First-principles data

r2SCAN+U gives Cu3Os4O12 [Im-3] a calculated band gap of 0.00 eV.
r2SCAN+rVV10 gives trigonal AlSnO2 [P-3, No. 147] a net magnetic moment of 0.00 μB per atom.
r2SCAN+U predicts that monoclinic CoFe2In3AlO10 [P2/m, No. 10] has a largest atomic moment of 3.83 μB, a magnetisation of 0.00 T and a lead of parallel spins over the best other order of -138 meV per magnetic atom.
DFT (r2SCAN) gives orthorhombic CaMo [Cmcm, No. 63] a largest atomic moment of 0.14 μB, a magnetisation of 0.00 T, a size of the spin polarisation at Fermi level of 8 % and a lead of parallel spins over the best other order of 177 meV per magnetic atom.
DFT (r2SCAN) gives rhombohedral NiMnN2 [R-3m, No. 166] a volume of 9.9 Å³ per atom.
DFT (r2SCAN) gives MnWN2 [P63/mmc] a shear modulus of 137 GPa and a Young's modulus of 353 GPa.
r2SCAN+rVV10 predicts that orthorhombic PbIn2Se4 [Pnma, No. 62] has a density of 7.06 g/cm³, an energy above competing phases of -6 meV/atom and a cohesive energy of 3.42 eV/atom.
r2SCAN+U gives orthorhombic SrTi3O4 [Cmcm, No. 63] a net magnetic moment of 0.00 μB per atom.
r2SCAN+rVV10 predicts that PbF3 [Fm-3m] has a volume of 11.6 Å³ per atom.
DFT (r2SCAN) predicts that Nb2Fe [P42/mnm] has a largest atomic moment of 2.63 μB, a magnetisation of 0.00 T, a size of the spin polarisation at Fermi level of 0.00 % and a lead of parallel spins over the best other order of -42.7 meV per magnetic atom.
DFT (r2SCAN) predicts that tetragonal ordered Ba0.5Ca0.5S [I41/amd, No. 141] has a net magnetic moment of 0.00 μB per atom.
r2SCAN+U predicts that monoclinic Cu3(BO3)2 [P21/c, No. 14] has a volume of 9.4 Å³ per atom. In the lab, Cu3(BO3)2 (P-1) shows a volume of 10.25 Å³/atom (diffraction).
DFT (r2SCAN) gives rhombohedral La2YGaO6 [R-3, No. 148] a density of 6.53 g/cm³ and a cohesive energy of 6.49 eV/atom.
DFT (r2SCAN) predicts that orthorhombic MnFeGe2 [Pmn21, No. 31] has a volume of 14.4 Å³ per atom.
r2SCAN+U predicts that orthorhombic MgV3Si2O8 [Cmcm, No. 63] has a shear modulus of 111 GPa and a Young's modulus of 282 GPa.
hybrid DFT (HSE06) gives cubic ordered Cs0.75Rb0.25Au [Im-3m, No. 229] a calculated band gap of 0.68 eV.
DFT (r2SCAN) predicts that orthorhombic CaLaPtAuAs2 [Pmma, No. 51] has a formation energy of -1.21 eV per atom.
r2SCAN+rVV10 predicts that BiGeNbSe6 [P-31m] has a density of 5.53 g/cm³, an energy above competing phases of 187 meV/atom, a cohesive energy of 3.67 eV/atom and a states at Fermi level of 0.40 per eV per atom.
DFT (r2SCAN) predicts that KTmAgO2 [P21/m] has a volume of 15.9 Å³ per atom.
r2SCAN+rVV10 gives rhombohedral Sb4Te3 [R-3m, No. 166] (remark: without spin-orbit coupling) a calculated band gap of 0.00 eV.
r2SCAN+U predicts that orthorhombic ZnMnGeO4 [Pnma, No. 62] has a net magnetic moment of 0.00 μB per atom.
DFT (r2SCAN) predicts that orthorhombic Mn5Ge [Cmmm, No. 65] has a shear modulus of 51 GPa and a Young's modulus of 123 GPa.
DFT-PBEsol gives orthorhombic Co2Ni [Pnma, No. 62] a bulk modulus of 241 GPa.
DFT (r2SCAN) gives monoclinic SrMg2O3 [C2/m, No. 12] a volume of 12.7 Å³ per atom.
DFT-PBEsol predicts that VCu [P21/m] has a net magnetic moment of 0.00 μB per atom.
DFT (r2SCAN) predicts that monoclinic RuSi2O6 [P21, No. 4] has a density of 3.71 g/cm³, a cohesive energy of 5.98 eV/atom and a states at Fermi level of 0.137 per eV per atom.
DD-r2SCANH with spin-orbit coupling predicts that orthorhombic BiNbO4 [Pnna, No. 52] has an excess of the least direct gap over the band gap by DD-r2SCANH of 0.09 eV.
r2SCAN+rVV10 gives monoclinic Zn2P2S6 [C2/m, No. 12] a bulk modulus of 36 GPa.
r2SCAN+U predicts that CoFe3V2O10 [P21/c] has a formation energy of -1.92 eV per atom.
r2SCAN+U gives trigonal Ni3TiO5 [P3, No. 143] a volume of 9.7 Å³ per atom.
DFT (r2SCAN) gives TaNbPd [P4/nmm] a bulk modulus of 201 GPa.
DFT (r2SCAN) gives tetragonal TiVN2 [P4/nmm, No. 129] a calculated band gap of 0.00 eV.